Calculations on Mo$_{2}$B$_{3}$ (Imm2) with PBEsol yield a density of states within about 0.2 eV of the Fermi level of 0.326 states/eV per atom, a shear modulus (Hill average) of 218.1 GPa, a Young's modulus (Hill average) of 531.5 GPa, a Poisson's ratio (Hill average) of 0.219, a longitudinal speed of sound in a polycrystal of 8.810 km/s and a transverse speed of sound in a polycrystal of 5.287 km/s.
Calculations on trigonal HfMoSe2Te2 (P3m1, #156) with LDA yield an energy of formation of -0.62 eV per atom.
Calculations on HfZrTiSe6 (P312) with rVV10 yield a volume of 24.8 Å³ per atom.
Calculations on Au2N2C2SO (Pm) with rVV10 yield a mean electron mass of 0.84 electron masses.
Calculations on ordered TiMoS$_{2.5}$Te$_{1.5}$ (P3m1) (ε_[1$\bar{1}$00] = +2.25%, uniaxial) with HSE06+D3(BJ) yield a theoretical band gap of 0.00 eV.
With r2SCAN, we obtain for HfS2 (Pca21) a theoretical band gap of 1.49 eV. In the lab, HfS2 (1T octahedral layered, P-3m1) shows a band gap of 1.96 eV.
Calculations on CuAu-ordered In$_{0.5}$Ga$_{0.5}$P (P$\bar{4}$m2) (ε_[001] = +1%, uniaxial) with PBEsol yield an energy relative to the unstrained cell of 0.522 meV/atom and a uniaxial stress, positive in tension of 0.761 GPa.
Calculations on LiBa$_{4}$B$_{3}$N$_{6}$ (Im$\bar{3}$m) with optB88-vdW yield a volume of 17.4 Å³ per atom.
Calculations on RhCu$_{2}$In (P4/mmm) (ε_[001] = -1.2%, uniaxial) with r2SCAN yield a lattice constant a of 3.812 Å, a lattice constant c of 3.889 Å, a density of 10.13 g/cm³, a mean distance to the nearest neighbour of 2.695 Å, a shortest distance from Cu to its first shell of neighbours of 2.695 Å and a longest distance from Cu to its first shell of neighbours of 2.723 Å.
With r2SCAN0, we obtain for InBiO$_{4}$ (P2/c) (in the YBiO$_{4}$ lattice) a theoretical band gap of 1.77 eV.
Calculations on TaMn$_{4}$Ru (F$\bar{4}$3m) ((111) biaxial strain, ε = -2%) with rVV10 yield a theoretical band gap of 0.00 eV.
With SevenNet-l3i5 (machine-learned potential), we obtain for PdSb2 (Fm-3m) a volume of 24.5 Å³ per atom. Experiment gives PdSb2 (Pa-3) a volume of 22.51 Å³/atom (diffraction).
With mBEEF, we obtain for CrCoNi3 (Cm) (remark: doubtful: it includes the strain energy of another functional's geometry) an energy of mixing from CrCo4 and CrNi4 in the I4/m structure of -4.845 meV/atom.
With LDA+U, we obtain for GdCo$_{2}$Ge$_{2}$ (I4/mmm) (remark: not the ground state) a volume of 15.2 Å³ per atom.
Calculations on ordered BeSn$_{0.5}$Si$_{0.5}$As$_{2}$ (I$\bar{4}$) ((110) biaxial strain, ε = -1.6%) with GW (G₀W₀@r2SCAN) yield a theoretical smallest direct gap of 1.386 eV.
Calculations on MgSc$_{2}$Al (Fm$\bar{3}$m) with r2SCAN yield a density of 2.819 g/cm³, a mean distance to the nearest neighbour of 3.000 Å, a lattice constant a of 6.929 Å and a mean distance from the Sc site to its 8 nearest neighbours of 3.000 Å.
With HSE06, we obtain for Y$_{2}$AgSn (P4/mmm) a theoretical band gap of 0.00 eV.
With HSE06+D3(BJ), we obtain for ZrS2 (R-3m) (at 2 GPa) a theoretical smallest direct gap of 2.118 eV.
Calculations on CrB-type scandium monosilicide (ε_[010] = -2%, uniaxial) with LDA yield a density of states within about 0.2 eV of the Fermi level of 0.506 states/eV per atom, a mean Fermi velocity of 4.351 10⁵ m/s, an energy relative to the unstrained cell of 5.754 meV/atom and a uniaxial stress, positive in tension of -5.490 GPa.
With r2SCAN, we obtain for AgZn2AlO4 (I-42m) a volume of 12.1 Å³ per atom.
With r2SCAN, we obtain for ordered Hf$_{0.5}$Zr$_{0.5}$O$_{2}$ (Cmmm) ((100) biaxial strain, ε = +1%) a lowest optical phonon at the zone centre (negative if imaginary) of 109.2 cm⁻¹, a mean lattice thermal conductivity at 300 K of 16.34 W/(m K) and a mean lattice thermal conductivity at 300 K with a single isotope of each element of 16.49 W/(m K).
With LDA, we obtain for AlGeO$_{3}$ (P$\bar{3}$1m) a mean electron mass of 0.44 electron masses.
Calculations on TiV$_{2}$Ga$_{3}$ (Cmmm) (ε_[010] = +1.2%, uniaxial) with PBEsol yield a density of states within about 0.2 eV of the Fermi level of 0.527 states/eV per atom, an energy relative to the unstrained cell of 0.545 meV/atom and a uniaxial stress, positive in tension of 1.193 GPa.
With mBEEF, we obtain for MgZn4Se4Te (Imm2) a hole mass (harmonic mean over directions) of 0.397 m_e.